With GGA-PBEsol, we obtain for As1 P1 Rh2 Ti2 in P4̄m2 (on the lattice of Zr2Rh2AsP) (remark: without LO-TO splitting) a highest-frequency Γ mode without LO–TO splitting of 264 cm⁻¹.
With r²SCAN, we obtain for hexagonal InFeO₃ in P6₃/mmc (at 9 GPa) (remark: not the ground state; without LO-TO splitting) a highest-frequency Γ mode without LO–TO splitting of 690 cm⁻¹.
Calculations on CsMg₂GaSe₄ (cesium magnesium gallium selenide) in I4̄2m with r²SCAN (remark: without LO-TO splitting) yield a highest-frequency Γ mode without LO–TO splitting of 251 cm⁻¹.
With GGA-PBEsol, we obtain for As1 Cu3 Te4 in I4̄2m (remark: without LO-TO splitting) a highest-frequency Γ mode without LO–TO splitting of 196 cm⁻¹.
With GGA-PBEsol, we obtain for PdAuZn in I4mm (+1.5% biaxial strain in the (001) plane) (remark: without LO-TO splitting) a highest-frequency Γ mode without LO–TO splitting of 200 cm⁻¹.
With r²SCAN, we obtain for Cd4 S1 Se3 in P4̄m2 (remark: without LO-TO splitting) a highest-frequency Γ mode without LO–TO splitting of 260 cm⁻¹.
Calculations on V₄WRu intermetallic in Cmmm with HSE06 (remark: without LO-TO splitting) yield a highest-frequency Γ mode without LO–TO splitting of 356 cm⁻¹.
Calculations on Cs1 Ge1 I6 Sb1 in P312 (at 2 GPa) with PBE0 (remark: without LO-TO splitting) yield a highest-frequency Γ mode without LO–TO splitting of 172 cm⁻¹.
With optB88-vdW, we obtain for As1 Bi1 Se2 Te1 in P2₁/m (at 3 GPa) (remark: without LO-TO splitting) a highest-frequency Γ mode without LO–TO splitting of 207 cm⁻¹.
When CsBr (Pm-3m) is measured, the highest zone-centre phonon is 76.39 cm⁻¹ (measured phonon dispersion). With r²SCAN, we obtain for rock-salt CsBr in Fm-3m (remark: without LO-TO splitting) a highest-frequency Γ mode without LO–TO splitting of 74 cm⁻¹.
Calculations on Cu1 Ga1 Hg2 S1 Te3 in Cm (+1.2% biaxial strain in the (001) plane) with r²SCAN (remark: without LO-TO splitting) yield a highest-frequency Γ mode without LO–TO splitting of 283 cm⁻¹.
Calculations on Cd3 Si2 Sn2 Sr2 Zn1 in C2 with PET-OMat-S (machine-learned potential) (remark: without LO-TO splitting) yield a highest-frequency Γ mode without LO–TO splitting of 296 cm⁻¹.
Calculations on BaPdSnSi₂ (barium palladium tin silicide) in I4mm with GGA-PBEsol (remark: without LO-TO splitting) yield a highest-frequency Γ mode without LO–TO splitting of 279 cm⁻¹.
Calculations on AgHg2LuSe2S2 in Cm with r²SCAN (remark: without LO-TO splitting) yield a highest-frequency Γ mode without LO–TO splitting of 292 cm⁻¹.
In the lab, unstrained MoS2 (P63/mmc) shows a highest zone-centre phonon of 470 cm⁻¹ (300 K, infrared reflectivity). With rVV10, we obtain for 3R-MoS₂ (-2% uniaxial strain along [1-100]) (remark: without LO-TO splitting) a highest-frequency Γ mode without LO–TO splitting of 444 cm⁻¹.
Calculations on Al1 As3 Ga3 Sb1 in R3m (+2.4% shear strain between [0001] and [1-100]) with GFN1-xTB (tight binding) (remark: without LO-TO splitting) yield a highest-frequency Γ mode without LO–TO splitting of 325 cm⁻¹.
Calculations on As2 Ga1 In4 P3 in R3m with PET-OMat-S (machine-learned potential) (remark: without LO-TO splitting) yield a highest-frequency Γ mode without LO–TO splitting of 335 cm⁻¹.
Calculations on HfCoP (hafnium cobalt phosphide) in P6̄2m with MACE-MPA-0 (machine-learned potential) (remark: without LO-TO splitting) yield a highest-frequency Γ mode without LO–TO splitting of 355 cm⁻¹.
With GAM, we obtain for Na₂InNbO₄ (sodium indium niobium oxide) in I4̄2m (remark: doubtful: it relaxed to a cell whose proportions differ from the given one's by over 8%; without LO-TO splitting) a highest-frequency Γ mode without LO–TO splitting of 762 cm⁻¹.
With GGA-PBEsol, we obtain for TiCo₄Ge₃ (titanium cobalt germanide) in I4/mmm (remark: without LO-TO splitting) a highest-frequency Γ mode without LO–TO splitting of 278 cm⁻¹.
With GGA-PBEsol, we obtain for Al4 As3 Sb1 in R3m (remark: without LO-TO splitting) a highest-frequency Γ mode without LO–TO splitting of 375 cm⁻¹.
With PET-OMat-S (machine-learned potential), we obtain for RuAl5 in P2/m (remark: without LO-TO splitting) a highest-frequency Γ mode without LO–TO splitting of 386 cm⁻¹.
With GGA-PBEsol, we obtain for CoGe₂ (cobalt germanide) in Fm3̄m (remark: without LO-TO splitting) a highest-frequency Γ mode without LO–TO splitting of 223 cm⁻¹.
Calculations on Cd3 S2 Se1 in P31m with r²SCAN (remark: without LO-TO splitting) yield a highest-frequency Γ mode without LO–TO splitting of 282 cm⁻¹.
With N12, we obtain for Cd4 Mg2 S1 Se4 Te1 in C2/m (-2.25% biaxial strain in the (001) plane, other dimensions held) (remark: without LO-TO splitting) a highest-frequency Γ mode without LO–TO splitting of 250 cm⁻¹.
With MACE-MPA-0 (machine-learned potential), we obtain for YZrIn intermetallic in I4mm (remark: without LO-TO splitting) a highest-frequency Γ mode without LO–TO splitting of 137 cm⁻¹.
With PET-OMat-S (machine-learned potential), we obtain for Ge1 Nb1 Si5 Ta2 in C2 (remark: without LO-TO splitting) a highest-frequency Γ mode without LO–TO splitting of 390 cm⁻¹.
With r²SCAN, we obtain for Ru₅Ge (ruthenium germanide) in P2/m (-1% uniaxial strain along [010]) (remark: without LO-TO splitting) a highest-frequency Γ mode without LO–TO splitting of 245 cm⁻¹.
With HSE06, we obtain for Ca₂MgNi₂ intermetallic in Immm (remark: without LO-TO splitting) a highest-frequency Γ mode without LO–TO splitting of 246 cm⁻¹.
Calculations on Ge1 Mo1 O2 in R3̄m (-3% uniaxial strain along [11-20]) with HSE12s (remark: without LO-TO splitting) yield a highest-frequency Γ mode without LO–TO splitting of 607 cm⁻¹.
With MACE-MPA-0 (machine-learned potential), we obtain for Ta₅Mo intermetallic in P4/mmm (remark: without LO-TO splitting) a highest-frequency Γ mode without LO–TO splitting of 192 cm⁻¹.
Calculations on InAl3N2As2 in P3m1 (at 5 GPa) with GGA-PBEsol (remark: without LO-TO splitting) yield a highest-frequency Γ mode without LO–TO splitting of 698 cm⁻¹.